First-principles data

Formula, Symmetry, System, Method, Remark, Result, measured
chalcopyrite CuGaS2, -, -, DFT (LDA), -, V/N 17.9 A^3/atom, volume = 18.72 Å³/atom (diffraction)
Sc2PBi, P63/mmc, +1.5% biaxial strain in the (11-20) plane, DFT (PBEsol), -, calculated energy gap 0.00 eV, -
LiNbO2, P63/mmc, "-3% uniaxial strain along [11-20], other dimensions held", DFT (PBEsol), -, "E(ε) − E(0) 12.56 meV per atom; σ (uniaxial, tension positive) -14.72 GPa", -
tetragonal Ga2InP3, "I-4m2, no. 119", at 4 GPa, DFT (LDA), -, V/N 20.6 A^3/atom, -
orthorhombic Ge2InLa4SnZn4, "Imm2, no. 44", -, optB88-vdW, doubtful: it includes the strain energy of another functional's geometry, mixing enthalpy with respect to P-6m2 La2Zn2GeSn and P-6m2 La2Zn2GeIn 3.138 meV per atom, -
rhombohedral Be3Cd2Te7Zn2, "R3m, no. 160", -, PET-OMAD-S (machine-learned potential), -, formation energy per atom -0.31 eV per atom, -
monoclinic CdO2Se2Sr2Zn, "Cm, no. 8", same cell size and shape as Sr2ZnCdO2Te2, DFT (r2SCAN), -, low-frequency dielectric constant 14.2, -
NiZrF6, Fm-3m, -0.75% biaxial strain in the (001) plane, DFT (r2SCAN), -, minimum optical phonon frequency ω_min at the Γ point (imaginary modes negative) -61.51 1/cm, -
Ba2SeH2, I4/mmm, -, PET-OMat-S+D3(BJ) (machine-learned potential), -, V/N 23.9 A^3/atom, -
orthorhombic AuIrMnPt, "Pmmm, no. 47", -, PET-OMat-S (machine-learned potential), not the ground state, V/N 15.3 A^3/atom, -
La4SnSe3, I4/mmm, -, SG4, -, DOS within ~0.2 eV of E_F 0.438 states/eV per atom, -
cubic InMo3, "Pm-3n, no. 223", -, PBEsol+DMFT, -, maximum PM-phase persistent d-shell moment 0.072 Bohr magnetons; largest instantaneous d-electron local moment 1.782 Bohr magnetons; effective mass enhancement 1.123, -
orthorhombic ordered Hf0.25Zr0.75O2, "C222, no. 21", -, SCAN+rVV10, doubtful: it includes the strain energy of another functional's geometry, formation energy per atom -3.84 eV per atom, -
rock-salt CdO, -, (001) in-plane biaxial strain of +2.4%, DFT (PBEsol), -, minimum optical phonon frequency ω_min at the Γ point (imaginary modes negative) 191.1 1/cm, -
Y10CuAu, I4/mmm, -, hybrid DFT (HSE06), -, DOS within ~0.4 eV of E_F 1.166 states/eV per atom, -
YCO3F, P-62m, -, DFT (r2SCAN), doubtful, hole effective mass (harmonic mean over directions) 2.081 m_e, -